Simulation summary

Formula & Space group & System & lab value & Theory & Remark & Result \\
\hline
SnGe & P63mc & - & - & GGA-PBEsol & - & ρ_calc 5.584 g cm⁻³; ⟨dNN⟩ 2.640 angstrom; lattice parameter a 4.307 angstrom; cell length c 7.082 angstrom; closest interatomic contact involving tin 2.640 angstrom \\
Pb3ZrPtS7 & I4mm & - & - & GGA-PBEsol & - & ρ_calc 6.709 g cm⁻³; ⟨dNN⟩ 2.499 angstrom; lattice parameter a 4.722 angstrom; cell length c 25.14 angstrom; mean radius of the first coordination shell around the sulfur site 2.466 angstrom \\
Y3ScRh4 & Im-3m & - & - & GGA-PBE & - & ρ_calc 7.738 g cm⁻³; ⟨dNN⟩ 2.932 angstrom; lattice parameter a 6.771 angstrom; average Rh-site bond length (8 nearest neighbors) 2.932 angstrom \\
trigonal GaIn₂AsSb₂ & P3m1 & - & - & GGA-PBE & - & ρ_calc 5.334 g cm⁻³; ⟨dNN⟩ 2.697 angstrom; lattice parameter a 4.490 angstrom; cell length c 11.02 angstrom; average In-site bond length (4 nearest neighbors) 2.769 angstrom \\
SnReSe4 & P-3m1 & - & - & rev-vdW-DF2 & - & ρ_calc 7.401 g cm⁻³; ⟨dNN⟩ 2.633 angstrom; lattice parameter a 3.699 angstrom; cell length c 11.76 angstrom; average Re-site bond length (6 nearest neighbors) 2.563 angstrom \\
rhombohedral CdMnTi₂O₆ & R3̄ & R3̄ ordering, 0% unlike pairs & - & GGA-PBE & not the ground state & ρ_calc 5.143 g cm⁻³; ⟨dNN⟩ 1.950 angstrom; lattice parameter a 5.230 angstrom; cell length c 29.37 angstrom \\
trigonal HgBe₂STe₂ & P3m1 & - & - & GGA-PBE & - & ρ_calc 5.843 g cm⁻³; ⟨dNN⟩ 2.366 angstrom; lattice parameter a 4.032 angstrom; cell length c 10.21 angstrom; mean radius of the first coordination shell around the beryllium site 2.337 angstrom \\
monoclinic HfTa₃O₈ & C2/m & - & - & r²SCAN & - & ρ_calc 9.822 g cm⁻³; ⟨dNN⟩ 2.024 angstrom; lattice parameter a 9.833 angstrom; b lattice parameter 5.972 angstrom; cell length c 4.891 angstrom; angle between the a and c axes of the conventional cell 90.61 ° \\
bcc iron & - & (001) biaxial strain, ε = +3% & unstrained Fe (α, Im-3m): density 7.87 g/cm³ & GGA-PBE & - & ρ_calc 7.947 g cm⁻³; ⟨dNN⟩ 2.477 angstrom; minimum first-shell distance around Fe 2.477 angstrom; largest Fe–ligand distance in the first coordination shell 2.477 angstrom; (001) out-of-plane strain -2.803 % \\
tetragonal Rb₂Cd₂Cl₃I₃ & P4̄m2 & - & - & GGA-PBE & - & ρ_calc 3.998 g cm⁻³; ⟨dNN⟩ 3.004 angstrom; lattice parameter a 5.655 angstrom; cell length c 11.46 angstrom; average Rb-site bond length (12 nearest neighbors) 4.020 angstrom \\
trigonal AuAlS₂ & P3̄m1 & - & - & r²SCAN & - & ρ_calc 6.815 g cm⁻³; ⟨dNN⟩ 2.522 angstrom; lattice parameter a 3.476 angstrom; cell length c 6.707 angstrom; average S-site bond length (6 nearest neighbors) 2.628 angstrom \\
cubic CaSrRu₂O₆ & Fm3̄m & - & - & GGA-PBEsol & - & ρ_calc 6.023 g cm⁻³; ⟨dNN⟩ 2.104 angstrom; lattice parameter a 7.773 angstrom; average Ca-site bond length (12 nearest neighbors) 2.748 angstrom \\
rhombohedral Li₂NbOsS₆ & R3̄ & - & - & GGA-PBEsol & - & ρ_calc 4.758 g cm⁻³; ⟨dNN⟩ 2.360 angstrom; lattice parameter a 6.112 angstrom; cell length c 15.84 angstrom; average S-site bond length (3 nearest neighbors) 2.384 angstrom \\
rhombohedral Ge₂SeTe & R3̄m & - & - & GGA-PBE & - & ρ_calc 5.872 g cm⁻³; ⟨dNN⟩ 2.904 angstrom; lattice parameter a 4.131 angstrom; cell length c 40.39 angstrom; average Ge-site bond length (6 nearest neighbors) 2.920 angstrom \\
rhombohedral InNbO₃ & R32 & - & - & GGA-PBE & - & ρ_calc 5.616 g cm⁻³; ⟨dNN⟩ 2.106 angstrom; lattice parameter a 6.024 angstrom; cell length c 14.44 angstrom; average Nb-site bond length (6 nearest neighbors) 2.026 angstrom \\
Si2N2O & Cmc21 & - & density 2.84 g/cm³ (sinoite), a = 8.871, b = 5.491, c = 4.85 Å (diffraction, on the paper's own axes) & GGA-PBEsol & - & ρ_calc 2.779 g cm⁻³; ⟨dNN⟩ 1.669 angstrom; lattice parameter a 8.921 angstrom; b lattice parameter 5.518 angstrom; cell length c 4.865 angstrom; average Si-site bond length (4 nearest neighbors) 1.705 angstrom \\
CaMgFeH6 & F-43m & -1.5% biaxial strain in the (110) plane & - & GGA-PBEsol & - & ρ_calc 2.914 g cm⁻³; ⟨dNN⟩ 1.740 angstrom; minimum first-shell distance around Ca 2.317 angstrom; largest Ca–ligand distance in the first coordination shell 2.372 angstrom; (110) out-of-plane strain 0.891 % \\
IrTe2 & P-3m1 & - & density 10.3 g/cm³ (X-ray density), a = 3.93, c = 5.393 Å (CdI2 type) & GGA-PBEsol & - & ρ_calc 10.39 g cm⁻³; ⟨dNN⟩ 2.648 angstrom; lattice parameter a 3.937 angstrom; cell length c 5.326 angstrom; average Ir-site bond length (6 nearest neighbors) 2.648 angstrom \\
cubic beryllium sulfate & F4̄3m & - & BeSO4 (α, tetragonal, I-4): density 2.44 g/cm³ & r²SCAN & - & ρ_calc 1.971 g cm⁻³; ⟨dNN⟩ 1.482 angstrom; lattice parameter a 7.074 angstrom; average Be-site bond length (4 nearest neighbors) 1.606 angstrom \\
B1 magnesium telluride & - & (001) biaxial strain, ε = +1% & unstrained MgTe (wurtzite, P63mc): density 3.85 g/cm³ & GGA-PBEsol & - & ρ_calc 4.826 g cm⁻³; ⟨dNN⟩ 2.938 angstrom; minimum first-shell distance around Te 2.938 angstrom; largest Te–ligand distance in the first coordination shell 2.982 angstrom; (001) out-of-plane strain -0.497 % \\
LaNiAl3 & I4mm & - & - & GGA-PBE & - & ρ_calc 4.760 g cm⁻³; ⟨dNN⟩ 2.565 angstrom; lattice parameter a 4.297 angstrom; cell length c 10.53 angstrom; average Ni-site bond length (5 nearest neighbors) 2.424 angstrom \\
tetragonal KBiZr₂O₆ & P4/mmm & - & - & GGA-PBE & - & ρ_calc 6.086 g cm⁻³; ⟨dNN⟩ 2.239 angstrom; lattice parameter a 4.155 angstrom; cell length c 8.321 angstrom; average Bi-site bond length (12 nearest neighbors) 2.817 angstrom \\
LaPrCF & R3m & - & - & GGA-PBEsol & - & ρ_calc 7.305 g cm⁻³; ⟨dNN⟩ 2.551 angstrom; lattice parameter a 3.681 angstrom; cell length c 18.07 angstrom; average Pr-site bond length (6 nearest neighbors) 2.549 angstrom \\
hexagonal TiMoSi & P6̄2m & - & - & GGA-PBEsol & - & ρ_calc 6.455 g cm⁻³; ⟨dNN⟩ 2.542 angstrom; lattice parameter a 6.870 angstrom; cell length c 3.246 angstrom; average Mo-site bond length (12 nearest neighbors) 2.796 angstrom \\